Calculated properties

Ga4Se3S (Cm) by r2SCAN+rVV10 (remark: doubtful) → electron effective mass 0.38 m_e
CuAgCr$_2$Ti$_2$S$_8$ (Imm2, orthorhombic), +2% axial strain in the [100] direction by HSE06 hybrid DFT → largest spin moment on one atom 3.033 μB
Ca$_3$BaO (Pm$\bar{3}$m, cubic) by r2SCAN meta-GGA → volume 30.7 Å³/atom
Al3P2As (P3m1), +2.25% shear strain between [1-100] and [11-20] by DFT-LDA → energy relative to the unstrained cell 1.627 meV/atom, shear stress 1.115 GPa
BaCoSO (Cmcm, orthorhombic), +1.5% axial strain in the [010] direction by GGA-PBEsol (remark: doubtful) → spin polarisation near the Fermi level -48.43 %
CuAu-ordered Ga2AsP (P-4m2), -4.5% biaxial strain in the (001) plane, other dimensions held by GGA-PBEsol → computed smallest direct gap 1.289 eV [measured: GaP0.5As0.5 (alloy, F-43m): smallest direct gap 2.04 eV (polycrystal, 1e+17 carriers per cm³, 300 K, electroreflectance)]
Ag (Fm-3m) by AM05 (remark: doubtful) → density of states within about 0.2 eV of the Fermi level 0.264 states/eV per atom
NbMoRu$_3$Co$_3$ (Pm, monoclinic) by GGA-PBE → volume 13.2 Å³/atom
Ga$_2$AlAs$_3$ (P3m1, trigonal) by r2SCAN+D3(BJ) → formation energy -0.50 eV/atom
Mo$_5$TiN$_6$ (P$\bar{3}$m1, trigonal) by SevenNet-l3i5 (machine-learned potential) (remark: without LO-TO splitting) → highest zone-center phonon 579 cm-1
In3Al3N4As2 (P3m1), +1.5% biaxial strain in the (0001) plane, other dimensions held by GGA-PBEsol → density of states within about 0.4 eV of the Fermi level 0.071 states/eV per atom, energy relative to the unstrained cell 5.315 meV/atom, mean in-plane stress, positive in tension 3.393 GPa
MgZnAl$_4$Te$_8$ (F$\bar{4}$3m, cubic) by GGA-PBEsol → hole mass (harmonic mean over directions) 0.409 m_e, shear modulus (Hill average) 21.46 GPa, Young's modulus (Hill average) 56.63 GPa, elastic constant C11 67.64 GPa, elastic constant C12 44.46 GPa
Eu$_2$Pd$_3$P$_5$ (Ibam, orthorhombic) by PBE+U → volume 18.1 Å³/atom
TaVN$_2$ (P$\bar{6}$m2, hexagonal) by PET-OMAD-S (machine-learned potential) → shear modulus (Hill average) 216.9 GPa, Young's modulus (Hill average) 527.8 GPa, elastic constant C11 577.1 GPa, elastic constant C12 156.6 GPa, elastic constant C13 147.9 GPa, elastic constant C33 752.8 GPa
TiSiC$_2$ (P3m1, trigonal) by PET-MAD-S 1.6 (machine-learned potential) → formation energy -0.28 eV/atom
Co$_3$Pd$_2$Ni$_3$ (Pm, monoclinic), +2% (001) biaxial strain by MACE-MPA-0 (machine-learned potential) → volume 12.5 Å³/atom
TiNiSi-type LaPtSn (Pnma) by GGA-PBEsol → density 10.73 g/cm³, mean distance to the nearest neighbour 2.847 Å, lattice constant a 7.498 Å, lattice constant b 4.654 Å, lattice constant c 8.032 Å, mean distance from the La site to its 16 nearest neighbours 3.469 Å [measured: a = 7.559, b = 4.66, c = 8.05 Å (diffraction, on the paper's own axes)]
C7Si5 (C2) by GGA-PBE → computed band gap 0.00 eV
InAlAsP (P3m1, trigonal) by MACE-MPA-0 (machine-learned potential) (remark: without LO-TO splitting) → highest zone-center phonon 393 cm-1
Zr$_2$TiVSi$_4$ (Pmm2, orthorhombic), at 6 GPa by GGA-PBEsol → density of states within about 0.2 eV of the Fermi level 0.501 states/eV per atom
GeS, sheet by LAK → hole mass (harmonic mean over directions) 0.473 m_e
BaCrSb$_2$ (I4/mmm, tetragonal), -0.75% axial strain in the [001] direction by GGA-PBEsol → density of states within about 0.2 eV of the Fermi level 0.746 states/eV per atom, largest spin moment on one atom 3.004 μB, energy relative to the unstrained cell 0.246 meV/atom, uniaxial stress, positive in tension -0.294 GPa
Al$_2$SeS, 2D form by GGA-PBEsol → computed band gap 2.00 eV
rock-salt potassium fluoride by HSE06@PBE → computed smallest direct gap 8.415 eV [measured: band gap 10.7 eV (rocksalt)]
B1 barium sulfide, -2% axial strain in the [001] direction by PET-MAD-S 1.6 (machine-learned potential) → energy relative to the unstrained cell 4.202 meV/atom, uniaxial stress, positive in tension -2.122 GPa
CoNi$_3$Ge$_2$Si$_2$ (Pm, monoclinic) by MACE-MPA-0 (machine-learned potential) → volume 12.7 Å³/atom
MoV$_3$O$_8$ (C2/m, monoclinic), -0.75% (001) biaxial strain by HSE06 hybrid DFT → computed band gap 0.00 eV
Ga$_5$AlAs$_6$ (P3m1, trigonal) by GFN1-xTB (tight binding) → volume 23.6 Å³/atom
Ta2WCo9 (P-3m1) by GGA-PBE → density 12.57 g/cm³, mean distance to the nearest neighbour 2.538 Å, lattice constant a 5.117 Å, lattice constant c 6.269 Å, mean distance from the W site to its 12 nearest neighbours 2.544 Å
CoIr$_2$ (P$\bar{3}$m1, trigonal), +1% (0001) biaxial strain by GGA-PBEsol → lattice constant a 2.689 Å, lattice constant c 6.322 Å, density 18.59 g/cm³, mean distance to the nearest neighbour 2.563 Å, shortest distance from Co to its first shell of neighbours 2.563 Å, longest distance from Co to its first shell of neighbours 2.689 Å
ferroelectric orthorhombic hafnia, -1.6% axial strain in the [010] direction by GGA-PBEsol → longest distance from Hf to its first shell of neighbours 2.211 Å, mean transverse strain 0.462 %
ScTeCl, sheet, +1.2% uniaxial strain in its plane, at right angles to a shortest lattice vector by r2SCAN meta-GGA → computed smallest direct gap 2.448 eV